Calculated properties

Experimentally, B1 Fe14 Y2 (P42/mnm) has a volume of 13.54 Å³/atom (diffraction). With revPBE+D3, we obtain for B1 Fe14 Y2 (No. 136) a volume of 13 Å³/atom.
Experimentally, Ca5(PO4)3F (P63/m) has a volume of 12.55 Å³/atom (diffraction). With revPBE, we obtain for apatite calcium fluoride phosphate a volume of 13 Å³/atom.
As measured, BaGe2 (I41/amd) has a volume of 27.76 Å³/atom (diffraction). With HSE, we obtain for ThSi2-type BaGe2 (I41/amd) a volume of 28 Å³/atom.
As measured, Cs1 Cu1 S6 (P-1) has a volume of 25.24 Å³/atom (diffraction). With GGA-PBE, we obtain for Cs1 Cu1 S6 (No. 2) a volume of 29 Å³/atom.
In the lab, BaI2 (Pnma) shows a volume of 42.18 Å³/atom (diffraction). With GGA-PBEsol, we obtain for orthorhombic barium iodide a volume of 40 Å³/atom.
Calculations on Al2 Gd1 (No. 227) with optB86b-vdW yield a volume of 20 Å³/atom.
With HSE, we obtain for defect chalcopyrite zinc indium telluride a volume of 34 Å³/atom.
As measured, BaTi5O11 (P21/c) has a volume of 11.77 Å³/atom (diffraction). Calculations on BaTi5O11 (barium pentatitanate) (No. 14) with revPBE+D3 yield a volume of 12 Å³/atom.